AlBr3 (space group P2_1/c) by vdW-DF3-opt2 → calculated minimum direct band gap 3.67 eV
Cr2O12S3 (space group R-3) by HSE06+D3 (remark: D3 may have made this false) → cell volume per atom 12 Å³ per atom [measured: volume 12.30 Å³/atom (diffraction)]
CeO4P (space group P2_1/c) by optB86b-vdW → magnetic moment 0.2 Bohr magnetons per atom
A15 Cr3Si by AM05 → cell volume per atom 11 Å³ per atom [measured: volume 11.81 Å³/atom (diffraction)]
CoF2 (space group P4_2/mnm) by MS2 → μ_spin(Co) 2.57 Bohr magnetons [measured: ordered moment 2.57 μB (for Co, at a low temperature)]
spessartine (Al2Mn3O12Si3) by r²SCAN+rVV10 (remark: in its own antiferromagnetic order) → magnetic moment 0.0 Bohr magnetons per atom
BH4Na (space group P4_2/nmc) by BLYP → compression modulus 17 GPa [measured: bulk modulus 22.2 GPa (tetragonal)]
wolframite-type MgO4W, structure relaxed at the r²SCAN level by AFQMC (remark: in a supercell of 12 atoms, carried to the infinite crystal by the RPA) → cell volume per atom 11 Å³ per atom [measured: volume 10.98 Å³/atom (diffraction)]
Ruddlesden-Popper O4Sr2Ti (space group I4/mmm) by HSE06+D3 → cell volume per atom 13 Å³ per atom [measured: volume 13.58 Å³/atom (diffraction)]
TlCl (space group Pm-3m) by HSE06+D3 (remark: D3 may have made this false) → static dielectric constant κ 45 [measured: static permittivity 32.7 (cubic)]
tetragonal Mn2B (space group I4/mcm) by r²SCAN+rVV10 → μ_spin(Mn) 2.58 Bohr magnetons, μ_spin(B) 0.01 Bohr magnetons
monazite NdO4P by GGA-PBEsol → compression modulus 124 GPa [measured: bulk modulus 127 GPa (polycrystal)]
Ba2InSe5Y (space group Cmc2_1) by r²SCAN → length of lattice vector a 4.295 Å, unit-cell edge length b 19.052 Å, cell length c 13.468 Å [measured: a = 4.252, b = 18.74, c = 13.271 Å (153 K, diffraction, on the paper's own axes)]
Pb2MnO4 (space group P-421c) by PBE+D3 → formation enthalpy -1.4 eV per atom
demicheleite-(Br) (BiBrS) by vdW-DF2 → length of lattice vector a 8.710 Å, unit-cell edge length b 4.239 Å, cell length c 10.247 Å [measured: a = 8.155, b = 4.064, c = 9.86 Å (powder X-ray diffraction, on the paper's own axes)]
Sc5Si3 (space group P63/mcm) by PET-OMATPES (a learned potential that was trained on r²SCAN), at its own relaxed structure and not DFT's → cell volume per atom 20 Å³ per atom
Ni2P (space group P-62m) by r²SCAN → formation enthalpy -0.5 eV per atom [measured: formation enthalpy -44 kcal/mol (298 K)]
orthorhombic PdS2 (space group Pbca) by PBE0 → calculated electronic band gap 2.5 eV [measured: band gap 0.7 eV]
elpasolite BiCl6Cs2Na by vdW-DF2 → calculated minimum direct band gap 3.77 eV
Fe2Ge3 (space group P-4c2) by r²SCAN+D4 → calculated minimum direct band gap 0.61 eV
delafossite CrO2Pd by AM05 → cell volume per atom 11 Å³ per atom
LiN3 (space group C2/m) by HSE → calculated electronic band gap 5.1 eV
α-O2Se by r²SCAN0 → calculated minimum direct band gap 6.67 eV
tetragonal scheelite BiO4V by PBE+D3 (remark: of the electrons alone, at long wavelengths) → refr. index 2.65, n_max − n_min 0.219 [measured: BiO4V (phase not stated): refractive index 2.45 (at 670 nm, mean index)]
D022 Ni3V by r²SCAN-L → length of lattice vector a 3.516 Å, cell length c 7.177 Å [measured: a = 3.55 Å (TiAl3 type (DO22))]
orthorhombic FeO3Yb by PBE+U → μ_spin(Yb) 0.76 Bohr magnetons, μ_spin(Fe) 3.82 Bohr magnetons
BaHgSe2 (space group Pmc2_1) by PBE0 → calculated minimum direct band gap 2.27 eV [measured: band gap 1.56 eV (optical diffuse reflectance spectroscopy)]
Ba5O15Ta4 (space group P-3m1) by HSEsol → calculated minimum direct band gap 4.58 eV
chalcopyrite AgFeSe2 (space group I-42d) by LDA → μ_spin(Fe) 2.60 Bohr magnetons
cubic NNb by r²SCAN+rVV10 → length of lattice vector a 4.403 Å [measured: a = 4.387 Å (fcc)]
portlandite CaH2O2 by rVV10 → compression modulus 42 GPa [measured: bulk modulus 33 GPa]
MoPt2-type Pt2V by vdW-DF3-opt2 → length of lattice vector a 2.728 Å, unit-cell edge length b 3.795 Å, cell length c 8.368 Å [measured: a = 2.73, b = 3.8, c = 8.323 Å (diffraction, on the paper's own axes)]